| Crystal | Symmetry | System | Theory | Remark | Result | measured |
|---|---|---|---|---|---|---|
| RhCuAl4 | P4/mmm | - | PET-OMAD-S (machine-learned potential) | - | mean atomic volume 16.2 Å³/atom | - |
| Ba2ZrTiO6 | P4/mmm | -0.5% uniaxial strain along [001] | PET-OMat-S+D3(BJ) (machine-learned potential) | - | mean atomic volume 13.9 Å³/atom | - |
| AsGa2P | No. 156 | uniaxially strained by -0.8% along [0001] | GFN1-xTB (tight binding) | - | strain energy 0.567 meV per atom; uniaxial tensile stress (negative in compression) -0.985 GPa | - |
| BiNb2PS4 | No. 164 | - | revPBE | doubtful: it includes the strain energy of another functional's geometry | E_form -0.56 eV atom⁻¹ | - |
| trigonal Te | - | - | CHGNet 0.3.0 (machine-learned potential) | doubtful: it relaxed to a cell whose proportions differ from the given one's by over 8% | mean atomic volume 38.3 Å³/atom | volume = 33.99 Å³/atom (diffraction) |
| Mo2SSe3 | - | two-dimensional structure, uniaxial Δa/a_0 = +4%, with a the shortest lattice vector | PBE | - | frequency of the lowest Γ-point optical mode (negative values denote imaginary frequencies) 112.2 cm-1 | - |
| Ge2InS5Sc | No. 156 | - | r2SCAN+rVV10 | - | elastic modulus C44 8.00 GPa; Poisson's ratio (Voigt–Reuss–Hill average) 0.315 | - |
| AlRu3 | No. 225 | - | MACE-MPA-0 (machine-learned potential) | - | elastic modulus C11 259.3 GPa; elastic modulus C12 293.5 GPa; elastic modulus C44 119.5 GPa | - |
| CoFeNiPt | No. 47 | uniaxially strained by -1% along [010] | EAM (force field) | - | strain energy 0.222 meV per atom; uniaxial tensile stress (negative in compression) -0.595 GPa | - |
| LiMn2O4 | No. 227 | - | PET-OMat-S (machine-learned potential) | - | mean atomic volume 10.5 Å³/atom | volume = 9.98 Å³/atom (diffraction) |
| BCoNi | No. 46 | - | MACE-MPA-0 (machine-learned potential) | - | frequency of the lowest Γ-point optical mode (negative values denote imaginary frequencies) 137.1 cm-1 | - |
| Co3Fe4Pt | No. 123 | (100) biaxial strain, ε = -2% | EAM (force field) | - | strain energy 4.717 meV per atom; mean in-plane normal stress in the tension-positive convention -3.179 GPa | - |
| P4Ta | No. 123 | - | LDA | doubtful: it includes the strain energy of another functional's geometry | E_form -0.29 eV atom⁻¹ | - |
| LaMoO5Rb | No. 129 | under 3 GPa | PET-OMat-S (machine-learned potential) | - | mean atomic volume 17.0 Å³/atom | - |
| RhSi | No. 14 | (001) biaxial strain, ε = -2.25% | PBE | - | maximum distance from Rh to its first-shell neighbors 3.136 Å; strain perpendicular to the (001) plane 3.133 % | - |
| GeS | - | two-dimensional structure | PBEsol | - | E_vac − E_CBM 3.32 eV | - |